DFT results

formula	space group	system	functional	volume per atom [Å³ per atom]	measured
NbBi2O6	Pbca	at 10 GPa	CHGNet 0.3.0 (machine-learned potential)	12.6	NbBi2O6 (Pbca) at ambient pressure: volume 13.63 Å³/atom (295 K, diffraction)
ordered In<sub>0.8</sub>Al<sub>0.2</sub>Sb	Imm2, no. 44	1 GPa	PBEsol+D3(BJ)	32.2	-
ReW<sub>3</sub>	Immm, no. 71	-1.6% axial strain in the [010] direction	r2SCAN	15.6	-
Ca2ZrTiO6	Fm-3m	-	r2SCAN	12.7	-
W3MoS8	Imm2	-2% biaxial strain in the (010) plane	PBE+D3(BJ)	16.8	-
NaAgS	Pnma	at 8 GPa	PBE	17.3	-
ordered GaTe<sub>0.25</sub>Se<sub>0.75</sub>	P3m1, no. 156	+0.8% (0001) biaxial strain	PBE+D3(BJ)	26.0	-
Ga2AlSbAs2	P3m1	-	r2SCAN	25.0	-
ordered Mg<sub>0.25</sub>Cd<sub>0.5</sub>Zn<sub>0.25</sub>O	Pm, no. 6	-	MACE-MPA-0 (machine-learned potential)	14.5	-
CrCuO<sub>2</sub>	R-3m, no. 166	-	MACE-MPA-0 (machine-learned potential)	11.6	volume 10.91 Å³/atom (diffraction)
As<sub>3</sub>CoNi<sub>2</sub>	Cmc2<sub>1</sub>, no. 36	-	PBE	14.2	-
Mo<sub>5</sub>N<sub>6</sub>Ta	P-6m2, no. 187	-	PET-OMat-S (machine-learned potential)	10.3	-